Simulation summary

Be2STe [I-42d] / r²SCAN+rVV10 / volume 18.0 Å³ per atom
Pb6SnO8 [#225] / TPSS / energy of formation -1.11 eV per atom
Pb4STe3 [P4/mmm], -1% uniaxial strain along [001] / PET-OMat-S (machine-learned potential) / energy relative to the unstrained cell 1.012 meV/atom / uniaxial stress, positive in tension -0.990 GPa
Ca2Ta2O7 [Fd-3m], -0.5% uniaxial strain along [110] / DFT (r2SCAN) / calculated band gap 2.70 eV
gamma-TeO2 [P212121], +2.25% shear strain between [010] and [100] / DFT-LDA / mean electron mass 0.71 electron masses
TiFeO3 [#166], same cell size and shape as TiRuO3 / DFT (PBEsol) (remark: doubtful) / mean distance to the nearest neighbour 2.015 Å / mean distance from the Fe site to its 6 nearest neighbours 1.925 Å
Pb3CdSSe3 [#44], uniaxial [100] strain of +2%, laterally clamped / r²SCAN+rVV10 (remark: doubtful) / mean electron mass 0.19 electron masses
Sc8Si [#139] / DFT (r2SCAN) / bulk modulus 62 GPa
Cu2HgSnSTe3 [#8] / DFT (r2SCAN) / energy of formation -0.23 eV per atom
Bi2ScSbTe6 [#6] / r²SCAN+rVV10 / hole mass (harmonic mean over directions) 0.220 m_e
Rb3MnCl5 [#140] / HISS / volume 31.8 Å³ per atom
Sc2SbSe [#166] / LAK / density of states within about 0.2 eV of the Fermi level 0.465 states/eV per atom / mean Fermi velocity 5.149 10⁵ m/s
BaAu2O2 [I41/amd] / DFT-LDA / hole mass (harmonic mean over directions) 0.400 m_e
C16H28CuN2O2 [C2/c] / r²SCAN+D3(BJ) (remark: doubtful: the cell isn't fully relaxed) / volume 8.6 Å³ per atom [lab value: volume = 9.14 Å³/atom (173 K, diffraction)]
NaLaTi2O6 [P4/mmm] / DFT (r2SCAN) (remark: doubtful) / mean electron mass 0.66 electron masses
NbWPd8 [P4/m] / DFT (PBEsol) / density of states within about 0.2 eV of the Fermi level 0.722 states/eV per atom
Al4P3As [R3m] / DFT (r2SCAN) / volume 21.1 Å³ per atom
LiHfCoGe [#216] / hybrid DFT (HSE06) / elastic constant C44 113.5 GPa / Poisson's ratio (Hill average) 0.243 / longitudinal speed of sound in a polycrystal 5.333 km/s / transverse speed of sound in a polycrystal 3.107 km/s / elastic Debye temperature 435.0 K
BaAl2TiO6 [#14], at 2.5 GPa / DFT (r2SCAN) / lattice constant a 5.305 Å / lattice constant b 5.108 Å / lattice constant c 10.18 Å / density 4.509 g/cm³ / mean distance to the nearest neighbour 1.851 Å / mean distance from the Ti site to its 6 nearest neighbours 1.995 Å
Ga2B5N6P [#160], +2% (0001) biaxial strain, out-of-plane dimension fixed / DFT (r2SCAN) / energy relative to the unstrained cell 11.08 meV/atom / mean in-plane stress, positive in tension 10.93 GPa
VAu4 [#12], -0.8% (001) biaxial strain / DFT (PBEsol) / density of states within about 0.4 eV of the Fermi level 0.760 states/eV per atom / largest spin moment on one atom 2.002 μB / energy relative to the unstrained cell 1.211 meV/atom / mean in-plane stress, positive in tension -1.571 GPa [lab value: unstrained VAu4 (I4/m): ordered moment = 1 μB (for V, pulsed-field magnetization)]
LiCuZnHfS4 [#16], -2% axial strain in the [010] direction / hybrid DFT (HSE06) / lattice constant a 5.442 Å / lattice constant b 5.402 Å / lattice constant c 5.595 Å / density 4.468 g/cm³ / mean distance to the nearest neighbour 2.360 Å / shortest distance from Li to its first shell of neighbours 2.392 Å
TaTe2 [R-3m] / optB88-vdW / elastic constant C33 38.12 GPa / elastic constant C44 9.13 GPa / Poisson's ratio (Hill average) 0.254
CaSbO3 [#148] / DFT (PBEsol) / elastic constant C33 162.8 GPa / elastic constant C44 56.43 GPa / median energy of the optical transitions 5.692 eV / Poisson's ratio (Hill average) 0.305 / longitudinal speed of sound in a polycrystal 6.349 km/s / transverse speed of sound in a polycrystal 3.362 km/s